rhombohedral NiTiCl₆ in R3, isolated sheet, 1 layer; rev-vdW-DF2; largest on-site spin moment 1.392 μB
monoclinic ordered Sn₀.₅Si₀.₅O₂ in P2, N substitutional on O (site 2 of 6), 4.17% N; DFT-PBE (remark: doubtful); largest on-site spin moment 0.541 μB
EuY2Se4 in I-42d; DFT (r2SCAN); largest on-site spin moment 6.814 μB
titanium trichloride (TiCl₃), isolated sheet; DFT-PBE; largest on-site spin moment 0.776 μB
CaFCl in P4/nmm, neutral Cl vacancy, under +0.75% of biaxial strain in the (001) plane, 24-atom cell; DFT (LDA); largest on-site spin moment 0.037 μB
hexagonal CsVBr₃ in P6₃/mmc, (112̄0)-oriented surface, 7.5 Å film; SCAN (remark: not the ground state); largest on-site spin moment 2.635 μB
rhombohedral Ba₂PCl in R3̄m, neutral antisite P on the Cl sublattice, 28-atom cell; DFT (LDA) (remark: doubtful); largest on-site spin moment 0.206 μB
stishovite (silica) in P4₂/mnm, N substitutional on O, under +1% of biaxial strain in the (001) plane, 1 in 16; DFT-PBE (remark: doubtful); largest on-site spin moment 0.543 μB
chromium tribromide (CrBr₃), isolated sheet; DFT (r2SCAN); largest on-site spin moment 3.061 μB
orthorhombic ordered VTa₀.₅Nb₀.₅O₄ in C222; DFT-PBEsol; largest on-site spin moment 1.384 μB; mixing energy relative to VNbO₄ and VTaO₄ in the I4̄m2 structure 1.375 meV/atom
Fe2Co4InSb in R-3m; DFT (r2SCAN); largest on-site spin moment 3.195 μB
NiZn, (110)-oriented film, about 8 Å thick, with Pt for the outermost Zn; DFT-PBE; largest on-site spin moment 0.207 μB
chalcopyrite beryllium silicon nitride, neutral interstitial N, 32-atom cell; DFT (r2SCAN) (remark: doubtful); largest on-site spin moment 0.519 μB
spinel MnRh₂O₄, neutral vacant Mn site, 28-atom cell; DFT (r2SCAN); largest on-site spin moment 4.383 μB
CdCl2-type nickel iodide, isolated sheet, 2 layers; DFT-PBEsol (remark: not the ground state); largest on-site spin moment 1.254 μB
orthorhombic Zr₃VO₈ in Immm, (001)-oriented surface, 10.2 Å film; DFT-PBE (remark: doubtful); largest on-site spin moment 1.270 μB
tetragonal V₂CoNiGe₂ in P4̄m2; DFT (r2SCAN); largest on-site spin moment 0.660 μB
rutile vanadium dioxide; HSEsol; largest on-site spin moment 0.828 μB
rhombohedral CuCdSn₂O₆ in R3; hybrid DFT (HSE06); largest on-site spin moment 0.676 μB
rhombohedral Mn₃BiO₈ in R3̄m; BLYP; largest on-site spin moment 2.567 μB
SnTiS4 in P-3m1, V substituting for Ti, 1 in 4; PBE+D3(BJ); largest on-site spin moment 0.974 μB
tetragonal CsMnSb in P4/nmm; DFT (r2SCAN); largest on-site spin moment 4.113 μB [experiment: ordered moment 4.31 μB (for Mn, at 10 K, by neutron diffraction)]
K2NiF4-type potassium tetrafluoromanganate(II), (001)-oriented surface, 13.1 Å film; DFT-PBEsol; largest on-site spin moment 4.107 μB
trigonal CrPCl in P3m1; hybrid DFT (HSE06); largest on-site spin moment 2.906 μB